Calculated properties

formula, symmetry, case, theory, remark, result, measured
WGeSi, No. 107, "(100) surface plane, 4.9 Å thick film", revPBE, -, mean density of states in a window of roughly ±0.2 eV centred on EF 0.491 states/eV per atom, -
ordered Mg0.5Zn0.5O, No. 123, "indium on the magnesium site (InMg), substitution level 1/8", DFT (r2SCAN), -, energy of substitution 4.87 eV, -
ordered Sn0.5Ge0.5O2, No. 65, "(100) surface plane, 12.9 Å thick film", PBE+D3, -, calculated energy band gap 0.84 eV, -
Ga3As2Sb, No. 119, -, DFT (PBE), -, average volume per atom 25.9 Å^3/atom, -
ordered AlAs0.5Sb0.5, No. 156, "(11-20) surface plane, 4.2 Å thick film", HSE06@PBE, -, calculated energy band gap 2.33 eV, -
HfZrSi2O8, No. 119, "neutral silicon vacancy (VSi) (site 2 of 2), 36 atoms/cell", DFT (PBE), -, average nearest-neighbor outward relaxation at the defect site 0.075 Å; largest displacement of a host atom 0.102 Å, -
rock-salt BaO, -, "(110) surface plane, 7.8 Å thick film", DFT (PBEsol), -, E_surf 0.69 J m-2, -
ordered Ga0.5Al0.5As, No. 156, "zinc on the gallium site (ZnGa) (site 2 of 3), substitution level 1/9", DFT (PBEsol), -, energy of substitution 0.79 eV, -
Si2CN4, No. 41, "(100) surface plane, 5.5 Å thick film", optB88-vdW, doubtful: it includes the strain energy of another functional's geometry, E_surf 1.47 J m-2, -
ordered Hf0.5Zr0.5O2, No. 7, "(010) surface plane, 15.1 Å thick film", MACE-MPA-0+D3(BJ) (machine-learned potential), -, E_surf 1.92 J m-2, -
Zn4SSe2Te, No. 156, -, PBE0@PBE, -, calculated energy band gap 1.90 eV, -
In6Se3Te2S, No. 8, "nanosheet, layer count 2", r2SCAN+D4, doubtful, electron affinity (EA) 4.09 eV, -
ordered Ge0.25Si0.75, No. 166, "neutral silicon vacancy (VSi) (next to 4 Si), Ge-rich limit, 32-atom supercell", MS2, doubtful: it includes the strain energy of another functional's geometry, energy of formation 3.94 eV, -
YInV2O8, No. 82, -, PET-MAD-S 1.6 (machine-learned potential), -, incompressibility 157 GPa, -
β-CuI, No. 186, "neutral hydrogen interstitial (H_{i}), I-rich limit, 36-atom supercell", LAK, doubtful: it includes the strain energy of another functional's geometry, energy of formation 1.27 eV, -
PtNiGe2, No. 26, "(010) surface plane, 6.1 Å thick film", r2SCAN+rVV10, -, work function Φ 4.83 eV, -
ordered Cd0.5Zn0.5Te, No. 31, "(100) surface plane, 6.8 Å thick film", DFT (r2SCAN), -, valence band maximum below the vacuum level 5.70 eV, -
MnFeCo, No. 42, "(100) surface plane, 5.5 Å thick film", DFT (PBEsol), -, mean nearest-neighbor separation 2.347 Å; slab thickness between the outermost nuclei 4.500 Å; separation of the closest pair of atoms 2.304 Å, -
In5AlN6, No. 157, -, DFT (r2SCAN), -, average volume per atom 14.6 Å^3/atom, -
ordered Ge0.625Si0.375, No. 156, -, DFT (PBE), -, a-axis lattice constant 3.979 Å; lattice parameter c 13.04 Å, -
NiCuAl2, No. 123, "gallium on the aluminum site (GaAl), doped with 6.25% gallium", DFT (PBE), -, mean density of states in a window of roughly ±0.4 eV centred on EF 0.237 states/eV per atom, -
ordered PbS0.5Se0.5, No. 156, "(11-20) surface plane, 10.4 Å thick film", hybrid DFT (HSE06), -, calculated energy band gap 0.92 eV, "bulk PbS0.5Se0.5 (alloy, Fm-3m): band gap 0.33 eV (300 K)"
Al, Fm-3m, "(001) surface, 10.1 Å film", DFT-LDA, -, work function Φ 4.42 eV, "work function 4.41 eV (fcc, (001) face)"
HfZrGe2O8, No. 119, "neutral germanium vacancy (VGe) (site 2 of 2), 36 atoms/cell", DFT (PBEsol), -, net spin magnetization integrated over the cell 4 μ_B; highest spin magnetic moment among all atomic sites 0.692 μ_B, -
TaWSe4, No. 59, "nanosheet, 1-layer", MACE-MPA-0 (machine-learned potential), doubtful: it includes the strain energy of another functional's geometry, formation energy per atom -0.71 eV per atom, -
GaAl2PAs2, No. 44, "neutral arsenic vacancy (VAs), 30-atom cell, μi = μi(pure element)", PBE+D3(BJ), doubtful: it includes the strain energy of another functional's geometry, energy of formation 3.99 eV, -
MgNiO2, R-3m, "(10-10) surface, 3.5 Å film", DFT (PBE), -, mean nearest-neighbor separation 1.991 Å; slab thickness between the outermost nuclei 2.166 Å; separation of the closest pair of atoms 1.964 Å, -
WReO6, No. 123, "neutral copper interstitial (Cu_{i}), 32 atoms/cell", DFT (PBE), -, largest displacement of a host atom 0.034 Å, -
ordered In0.5Ga0.5Se, No. 156, "nanosheet, layer count 3", r2SCAN+D4, -, calculated direct band gap 1.203 eV, -
halite (NaCl), -, "(110) surface plane, 11.9 Å thick film", r2SCAN+D3(BJ), doubtful: it includes the strain energy of another functional's geometry, E_surf 0.50 J m-2, NaCl (Fm-3m): surface energy 0.3 J/m² (single crystal)
ordered Sn0.5Ge0.5S, No. 26, "nanosheet, 1-layer", rev-vdW-DF2, doubtful, valence band maximum below the vacuum level 5.19 eV, -
Hf5N5O2, C2/m, "Zr substituting for Hf (next to 4 N and 2 O), 1 in 15", rev-vdW-DF2, doubtful: it includes the strain energy of another functional's geometry, energy of substitution 0.30 eV, -